Simulation summary

[DFT-PBE] CdTe (cadmium(II) telluride) (space group P4/nmm, #129): calculated minimum direct band gap = 0.93 eV [measured: CdTe (F-43m): band gap = 1.45 eV (bulk)]
[DFT-r2SCAN] KSnF3 (potassium trifluorostannate(II)) (space group Pnma, #62), spin-unpolarized: volume per atom = 19 Å^3/atom [measured: KSnF3 (P-1): volume = 19.00 Å³/atom (293 K, diffraction)]
[DFT-HSE06] Cs2NbBr6 (space group I4/mmm): calculated minimum direct band gap = 1.45 eV
[r2SCAN+rVV10] NOCl (space group Pnma): net magnetic moment μ = 0.0 Bohr magnetons per atom
[DFT-r2SCAN] LiCuHgCl4 (space group I-4): volumetric mass density = 3.99 g/cm³, decomposition energy ΔE_d (compound minus competing phases) = 54 meV/atom, cohesive energy = 2.65 eV per atom
[DFT-r2SCAN] Y2MgS2F4 (space group I4mm): volumetric mass density = 3.62 g/cm³, decomposition energy ΔE_d (compound minus competing phases) = 127 meV/atom, cohesive energy = 5.54 eV per atom
[r2SCAN+D4] ZrCl2 (space group C2/m): ΔE_f = -1.8 eV per atom [measured: ZrCl2 (phase not stated): formation enthalpy = -502 kJ/mol, or -1.734 eV/atom (298.15 K)]
[DFT-r2SCAN] Li2ZrO3 (lithium zirconium oxide) (space group C2/m, #12): volume per atom = 10 Å^3/atom
[DFT-HSE06] PbF2 (plumbous fluoride) (space group I-42m, #121): calculated minimum direct band gap = 5.28 eV [measured: PbF2 (Fm-3m): band gap = 5.84 eV (298 K, reflectance)]
[r2SCAN+rVV10] Mg2(OH)4·7H2O (space group P2, #3): volumetric mass density = 1.42 g/cm³, decomposition energy ΔE_d (compound minus competing phases) = 23 meV/atom, cohesive energy = 3.80 eV per atom
[DFT-r2SCAN] SrNiAs (space group P-6m2, #187): volume per atom = 22 Å^3/atom
[DFT-r2SCAN] KNaSiF6 (sodium potassium fluorosilicate) (space group P42/mmc, #131): volume per atom = 14 Å^3/atom [measured: KNaSiF6 (Pnma): volume = 13.94 Å³/atom (diffraction)]
[DFT-PBE] Sc2O3 (scandium sesquioxide) (space group Immm, #71): calculated band-gap energy = 3.4 eV [measured: Sc2O3 (Ia-3): band gap = 6.0 eV (approximate)]
[DFT-PBE] MgBeSiO4 (space group I-4, #82): calculated band-gap energy = 5.0 eV
[r2SCAN+U] FeSO3 (ferrous sulphite) (space group Pnma, #62): largest atomic magnetic moment = 3.48 Bohr magnetons, saturation magnetisation μ_0M_s = 0.00 T, FM stabilisation energy against the most favourable competing order = -7.3 meV per magnetic atom
[r2SCAN+U] NiFe2OF6 (space group C2/c, #15): ΔE_f = -2.3 eV per atom